Calculated properties

crystal	symmetry	system	theory	remark	calculated energy gap [eV]	experiment
cubic scandium platinum arsenide ScPtAs	F-43m	-	M06-HF	-	3.58	-
cubic beryllium cadmium sulfide BeCd3S4	P-43m	-	PBEsol+D3(BJ)	-	1.75	-
tetragonal Zr-Ir-Ni compound ZrIr2Ni	P4/mmm	-	HSE06 hybrid DFT	-	0.00	-
hexagonal potassium iridium sulfide KIrS2	P63/mmc	-	HSE06 hybrid DFT	-	2.26	-
BaCu4As2	Cmmm	on the lattice of BaCu4P2	HSE06 hybrid DFT	-	0.00	-
monoclinic Cs2HOCl	P21/m	-	HSE06 hybrid DFT	-	5.11	-
Lu4CS2	Cmmm	-	WC	-	0.00	-
cubic nickel copper telluride NiCuTe	F-43m	under an applied pressure of 10 GPa	r2SCAN meta-GGA	-	0.00	-
tetragonal AgAlSiO4	I-4	-	DFT (PBEsol)	-	2.00	-
tetragonal lithium silver gallium telluride LiAgGa2Te4	I-42m	-	HSE06 hybrid DFT	-	1.09	-
AuAsTe4	C2/m	at 1.5 GPa	HSE06 hybrid DFT	-	0.00	-
GeSn3O8	Pmmm	on the lattice of HfSn3O8	DFT (PBEsol)	doubtful: the gap is so narrow that the bands may be crossed or inverted	0.09	-
tetragonal nickel boride Ni2B	I4/mcm	-1.2% axial strain in the [001] direction	HSE06 hybrid DFT	-	0.00	unstrained Ni2B (I4/mcm): band gap 0 eV (metallic, no gap)
triclinic gold tin germanide Au10SnGe	P-1	-	DFT-LDA	-	0.00	-
rhombohedral lead tin bromide Pb2SnBr6	R-3m	-	HSE06 hybrid DFT	-	2.80	-
rhombohedral sodium silver indium chloride NaAg2InCl6	R3	-	HISS	-	4.13	-
rock-salt CaO	Fm-3m	-	DD-r²SCANH	-	6.74	band gap 6.9 eV (direct, optical)
cubic cesium sodium indium hydride Cs2NaInH6	Fm-3m	-	DD-RSH-CAM	-	3.32	-
hexagonal Sr-Cu-Pb compound SrCuPb	P63/mmc	-	HSE06 hybrid DFT	doubtful: it relaxed to a cell whose proportions differ from the given one's by over 8%	0.00	-
rhombohedral magnesium cadmium mercury sulfide MgCdHg3S5	R3m	-	M06-2X	-	3.50	-
BeCd3S2Te2	R3m	-	SCAN	-	0.45	-
B1 RbCl	-	-	GW (G0W0 from r²SCAN)	-	8.01	band gap 8.2 eV (rocksalt, 80 K, direct, Γ15(3/2)-Γ1 interband threshold, optical absorption)
monoclinic Mg-Hf-In compound Mg2HfIn	C2/m	-	HSE12s	-	0.00	-
tetragonal cobalt gallium germanide Co4Ga3Ge	P4/mmm	+1% uniaxial deformation along [110], cell otherwise fixed	r2SCAN meta-GGA	-	0.00	-
tetragonal gadolinium iridium silicide GdIr2Si2	I4/mmm	-2% biaxial strain parallel to (001)	HSEsol	-	0.00	-
monoclinic magnesium zirconium titanium oxide Mg2ZrTiO6	C2/m	-	DFT (PBEsol)	-	2.30	-
trigonal Zn8SeTe7	P3m1	-3% biaxial strain parallel to (10-10)	GW (G0W0 from r²SCAN)	-	1.75	-
orthorhombic Ca-Y-Zn-Ga compound CaYZn2Ga4	Amm2	same cell size and shape as CaYAu2Ga4	HISS	-	0.00	-
zinc-blende CdTe	F-43m	+1% uniaxial deformation along [111], cell otherwise fixed	DD-RSH-CAM	-	1.50	unstrained CdTe (F-43m): band gap 1.5 eV (bulk)
InGaN2	P3m1	-2% uniaxial strain along [0001]	GW (G0W0 from PBEsol)	-	1.21	In0.5Ga0.5N (alloy, wurtzite, P63mc): band gap 1.75 eV (film, 295 K, optical absorption)
BeO	F-43m	-	r2SCAN meta-GGA	-	7.77	BeO (P63mc): band gap 10.6 eV
trigonal lithium oxide Li3O	P-31m	same cell size and shape as Ag3O	HSEsol	-	0.00	-